Calculated properties

Al3Sb (I4/mmm, #139) was studied in PBEsol, where its density of states at the Fermi level equals 0.486 states/eV per atom, its mean carrier speed at the Fermi energy equals 11.68 10⁵ m/s, its C11 equals 65.49 GPa, its C12 equals 72.75 GPa, its C13 equals 62.66 GPa and its C33 equals 60.87 GPa.
Within PBEsol, HfZrTi2N4 (Pmmm, #47) is found to have an average DOS within approximately ±0.2 eV of the Fermi level of 0.399 states/eV per atom, a Hill shear modulus of 178.3 GPa, a Hill Young's modulus E_H of 441.4 GPa, a ν_H of 0.237, a polycrystalline longitudinal sound velocity of 7.918 km/s and a transverse elastic wave velocity in the polycrystal of 4.646 km/s.
Within PBE+U, BaSr3V4O12 (P4/mmm) is found to have an atomic volume of 12.2 Å3/atom.
Within r2SCAN, CsCl-type cobalt monosilicide (1.5 GPa) is found to have an atomic volume of 10.5 Å3/atom.
Within rSCAN, NaLiS2 (P63/mmc) is found to have an electron effective mass m* of 0.67 m0.
GeCO4 (P2) was studied in PBEsol, where its formation energy per atom equals -1.28 eV atom⁻¹.
Within PBEsol, Rb3FeF6 (I4/mmm, #139) is found to have a maximum local spin moment of 4.149 μ_B.
Within PBEsol, MgZnO2 (P4/mmm) (+3% biaxial strain in the (001) plane) is found to have a lattice parameter a of 3.094 Å, a c-axis lattice parameter of 4.138 Å, a density of 5.101 g/cc, a mean nearest-neighbour distance of 2.069 Å, a shortest Mg–X distance (X in the first shell) of 2.069 Å and a distance from magnesium to the furthest atom in its first coordination sphere of 2.188 Å.
YScO3 (P3m1) (at 4.5 GPa) was studied in B3LYP, where its calculated VBM–CBM gap equals 5.70 eV. In the lab, YScO3 (amorphous) shows a band gap of 6.0 eV (film).
Within r2SCAN, stannite Cu2CdSnSe4 (I-42m) (at 2 GPa) is found to have an atomic volume of 23.8 Å3/atom. Measurements on Cu2CdSnSe4 (I-42m) at ambient pressure find a volume of 24.26 Å³/atom (diffraction).
Cr2O3 (R-3c) (+2% biaxial strain in the (10-10) plane) was studied in r2SCAN (remark: doubtful), where its direction-averaged hole mass m_h (harmonic mean) equals 2.945 m0.
Within PBE, KCu4As2 (R-3m, #166) (biaxial ε_∥ = +3%, (0001) plane) is found to have an atomic volume of 19.3 Å3/atom.
Within PBEsol, zinc metaphosphate (ZnP2O6) (Cc, #9) (uniaxial ε_[010] = +1%, ε_⊥ = 0) is found to have a calculated VBM–CBM gap of 4.82 eV.
Within PBE+D3(BJ), In8Se5S3 (Pm, #6) is found to have an atomic volume of 28.4 Å3/atom.
Within PET-MAD-S 1.6 (machine-learned potential), Li6SiWS8 (P-42m, #111) is found to have a formation energy per atom of -1.12 eV atom⁻¹.
Within PBE, LiMgPt4 (P-6, #174) (biaxial ε_∥ = +2.4%, (0001) plane) is found to have an average DOS within approximately ±0.2 eV of the Fermi level of 0.530 states/eV per atom, an E_strained − E_unstrained of 16.54 meV/atom and an avg. in-plane stress (+ = tension) of 6.533 GPa.
Within LDA, HfZr2MoC2N2 (Cm, #8) (biaxial ε_∥ = +2.25%, (001) plane) is found to have a calculated VBM–CBM gap of 0.00 eV.
L12 Pt3Mn (Pm-3m) (no spin) was studied in revPBE (remark: doubtful: it includes the strain energy of another functional's geometry), where its energy referenced to the solution from a ferromagnetic initial guess equals 1612 meV per Mn atom.
Ge4S2SeTe (Cm, #8) was studied in HSE06@PBE, where its calculated E_g^dir equals 0.625 eV.
RuVCN (P63mc, #186) was studied in PBEsol, where its formation energy per atom equals -0.20 eV atom⁻¹.
Within PET-OMAD-S (machine-learned potential), Ni3Sb (P63/mmc, #194) (biaxial ε_∥ = +1%, (0001) plane) is found to have an E_strained − E_unstrained of 2.054 meV/atom and an avg. in-plane stress (+ = tension) of 2.569 GPa.
hcp Cu (P63/mmc) was studied in PBE+D3, where its atomic volume equals 11.3 Å3/atom. In experiments on Cu (Fm-3m), the volume is 11.60 Å³/atom (diffraction).
PtCoGeSi (Pm, #6) was studied in PBEsol, where its formation energy per atom equals -0.58 eV atom⁻¹.
FeCo3PtNi3 (P-4m2) was studied in MACE-MPA-0 (machine-learned potential), where its atomic volume equals 11.8 Å3/atom.
Within SevenNet-0 (machine-learned potential), Pt3Zn3Sn2 (Pm) is found to have a lowest ω_opt(Γ) (< 0 if imaginary) of 44.43 cm-1.
SrIn4 (I4/mmm, #139) was studied in PBE+D3(BJ), where its calculated VBM–CBM gap equals 0.00 eV.
MoSTe (R3m, #160) was studied in PBE+D3(BJ), where its atomic volume equals 20.4 Å3/atom.
Li2MgBi (P4/mmm, #123) was studied in r2SCAN, where its average DOS within approximately ±0.2 eV of the Fermi level equals 0.210 states/eV per atom and its mean carrier speed at the Fermi energy equals 8.886 10⁵ m/s.
Mg3Cd2O5 (Immm, #71) (biaxial ε_∥ = +1%, (001) plane) was studied in PBE0+D3(BJ), where its calculated E_g^dir equals 4.138 eV.
SnGeO4 (Pmn21, #31) (biaxial ε_∥ = -1%, (010) plane) was studied in PBE, where its lattice parameter a equals 3.063 Å, its unit cell dimension b equals 9.452 Å, its c-axis lattice parameter equals 4.588 Å, its density equals 6.385 g/cc, its mean nearest-neighbour distance equals 1.960 Å and its shortest O–X distance (X in the first shell) equals 1.913 Å.
CdPTe3 (C2/m) was studied in PBEsol+D3(BJ) (remark: doubtful: the gap is so narrow that the bands may be inverted), where its electron effective mass m* equals 0.33 m0.
A 2D sheet of chromium tribromide (CrBr3) (isotropic in-plane strain of +1%) was studied in r2SCAN+rVV10, where its net magnetic moment μ equals 0.75 μ_B/atom.